First-principles data

Formula & Symmetry & Case & Functional & Volume [Å³ per atom] & experiment \\
\hline
trigonal ordered HgSe$_{0.75}$S$_{0.25}$ & P3$_2$21 & - & r2SCAN+rVV10 & 25.6 & - \\
Lu4Al2O9 & P21/c & - & r2SCAN0 & 12.8 & - \\
orthorhombic Ca$_2$Pd$_3$ & Immm & - & r2SCAN+rVV10 & 20.6 & - \\
triclinic Bi$_4$O$_{18}$Sr$_2$Ti$_5$ & P1 & - & HSE & 12.7 & - \\
monoclinic Dy$_3$O$_3$Sb & C2/m & - & r2SCAN+rVV10 & 18.3 & - \\
cubic Lu$_3$OZr & Pm$\bar{3}$m & - & r2SCAN+rVV10 & 21.0 & - \\
cubic Br$_7$Hg$_6$Sb$_5$ & Pa$\bar{3}$ & - & r2SCAN+rVV10 & 30.9 & volume 30.36 Å³/atom (diffraction) \\
monoclinic Hf$_2$O$_{12}$P$_2$Se & Pc & - & r2SCAN+rVV10 & 14.3 & - \\
orthorhombic BFeSi & Cmcm & NM calculation & r²SCAN & 9.3 & - \\
TaV3O6 & R3 & - & r2SCAN+U & 10.8 & - \\
CeCoZn2 & Cmcm & - & r²SCAN & 16.6 & - \\
rhombohedral Al$_2$Se$_6$Zn$_3$ & R3 & - & r2SCAN+rVV10 & 23.5 & - \\
rocksalt PbTe & Fm$\bar{3}$m & - & LAK & 37.8 & volume 33.60 Å³/atom (diffraction) \\
monoclinic MnS$_6$Ti$_2$ & C2/m & - & r²SCAN & 20.4 & - \\
orthorhombic CrCs$_2$O$_4$ & Pnma & - & r²SCAN & 21.3 & volume 20.71 Å³/atom (diffraction) \\
tetragonal BaHo$_2$O$_5$Pd & P4/mbm & - & r²SCAN & 13.7 & volume 13.84 Å³/atom (diffraction) \\
Y5Ge6 & Cmmm & - & r²SCAN & 22.3 & - \\
rhombohedral Al$_2$B$_2$BaO$_7$ & R32 & - & rev-vdW-DF2 & 15.0 & - \\
hexagonal As$_2$Ba$_3$P & P$\bar{6}$2m & - & r2SCAN+rVV10 & 34.7 & - \\
monoclinic N$_2$Ti$_5$ & C2/c & - & r²SCAN & 13.1 & - \\
orthorhombic Co$_3$Pt$_3$Ti$_2$ & Pmmm & - & r²SCAN & 13.4 & - \\
YAg3Se3 & P-31m & - & HSE & 23.9 & - \\
cubic Gd$_2$O$_3$ & - & - & r²SCAN & 15.8 & volume 15.70 Å³/atom (diffraction) \\
thortveitite-type Cd$_2$O$_7$V$_2$ & - & - & r2SCANh & 14.0 & Cd2O7V2 (P-1): volume 12.79 Å³/atom (296 K, diffraction) \\